DFT results

Calculations on the (110) surface of Pd5Zn6 [C2/m] (10.5 Å film) with HISS yield a work function of 4.07 eV.

Calculations on a neutral Cd vacancy (site 2 of 4) in Cd4ZnS3Se2 [Cm] (30-atom cell, from the pure elements) with MACE-MPA-0 (machine-learned potential) yield a formation energy of 2.31 eV.

Calculations on a (1 0 0)-oriented surface of Fe-Pt-Pd-Ni compound FePtPdNi [I-4m2] (film thickness 7.6 Å) with DFT-PBEsol yield a work function of 4.99 eV.

With hybrid DFT (HSE06), we obtain for an iron atom occupying a platinum lattice site in Ca-Pt-Zn compound Ca3PtZn3 [P-1] (sublattice concentration 1/4) a density of states within about 0.4 eV of the Fermi level of 0.501 states/eV per atom, a spin polarisation near the Fermi level of -0.99 %, a net spin moment of the cell of 2.491 μB and a largest spin moment on one atom of 2.955 μB.

With DFT (r2SCAN), we obtain for calcium iron manganese carbide (Ca4FeMn2C5) [C2/m] (remark: doubtful) a volume of 16.9 Å³ per atom.

Calculations on barium silicide (BaSi2) [Pnma] with DFT (LDA) (remark: doubtful: it includes the strain energy of another functional's geometry) yield a formation energy of -0.41 eV per atom. In the lab, BaSi2 (Pnma) shows a formation enthalpy of -0.484 eV/atom (powder, Knudsen effusion vapour pressures).

With vdW-DF-C09, we obtain for a neutral oxygen vacancy in cesium rubidium iridium oxide (CsRb2IrO4) [I-4m2] (32 atoms per supercell, pure elements as reference) (remark: doubtful: it includes the strain energy of another functional's geometry) a formation energy of 2.41 eV.

With vdW-DF-cx, we obtain for a (0 0 1)-oriented surface of titanium copper oxide (Ti3Cu2O) [P4_132] (film thickness 8.3 Å) a work function of 3.45 eV.

Calculations on a neutral yttrium vacancy (site 1 of 4) in yttrium scandium selenide (Y4ScSe7) [Cm] (36 atoms per supercell, pure elements as reference) with PET-OMAD-S (machine-learned potential) yield a formation energy of 3.46 eV.

With DFT (r2SCAN), we obtain for a (100)-oriented slab of W-Co-Ni compound WCo2Ni (thickness ≈ 9 Å, indexed as {110} in the underlying tetragonal cell, Ir substituted for the outermost Co) a work function of 5.09 eV.

With r2SCAN+SOC, we obtain for Hf5Zn [Cmmm] a density of states within about 0.2 eV of the Fermi level of 0.880 states/eV per atom.

With HSE12s, we obtain for a neutral palladium-on-gallium antisite (6-fold site) in Sc-Pd-Ga compound ScPdGa4 [P2_1/m] (supercell of 24 atoms) a density of states within about 0.4 eV of the Fermi level of 0.274 states/eV per atom.

Calculations on a (10-10) film of WTi2O6 (about 13 Å thick (on the ordered crystal's own axes), with V for the outermost Ti) with hybrid DFT (HSE06) yield a magnetic moment of 0.30 μB per atom.

Calculations on Ba3Pd2PtMn3Ga3 [Cm] with DFT (LDA) yield a magnetic moment of 0.84 μB per atom.

With rev-vdW-DF2, we obtain for Ti2Br3ClI2 [Pm] a mean distance from Br to its 2 nearest neighbours of 2.575 Å and a mean distance from Cl to its 2 nearest neighbours of 2.395 Å.

With OFR2, we obtain for a rhodium atom occupying a silicon lattice site in beta-Y2Si2O7 [C2/m] (sublattice concentration 1/6) (remark: doubtful: it includes the strain energy of another functional's geometry) a substitution energy of 8.64 eV.

With GAM, we obtain for a neutral nickel vacancy (next to 2 Au and 6 Sn) in In-Au-Ni-Sn compound InAuNiSn [P3m1] (supercell of 36 atoms) a density of states within about 0.4 eV of the Fermi level of 0.497 states/eV per atom.

With DFT (r2SCAN), we obtain for AgAlSSe [I2_12_12_1] a lattice constant a of 5.764 Å, a lattice constant b of 5.959 Å and a lattice constant c of 10.63 Å.

Calculations on a (11-20)-oriented surface of strontium copper phosphide (SrCuP) [P-6m2] (film thickness 10.1 Å) with hybrid DFT (HSE06) yield an ionization energy of 3.41 eV.

Calculations on a (0 1 0)-oriented surface of manganese hafnium tungsten oxide (Mn2HfWO8) [Cmmm] (film thickness 3.5 Å) with hybrid DFT (HSE06) (remark: not the ground state) yield a largest spin moment on one atom of 3.490 μB.

Calculations on Ta5TiFe2 [P-4m2] with DFT (r2SCAN) yield a density of states within about 0.4 eV of the Fermi level of 0.825 states/eV per atom.

Calculations on a (1 0 0)-oriented surface of rhodium niobium oxide (RhNbO4) [I4_1md] (film thickness 10.1 Å) with DFT-PBEsol yield a surface energy of 1.10 J/m².

Calculations on a neutral carbon self-interstitial in KBC4N4 [I4_1/a] (supercell of 40 atoms) with DFT (LDA) yield a calculated widest gap near the Fermi level of 2.531 eV and a calculated gap between filled and empty levels of 2.531 eV.

With DFT-PBEsol, we obtain for the (100) surface of AuCuZn2 [Pmmn] (6.6 Å film) a work function of 4.72 eV.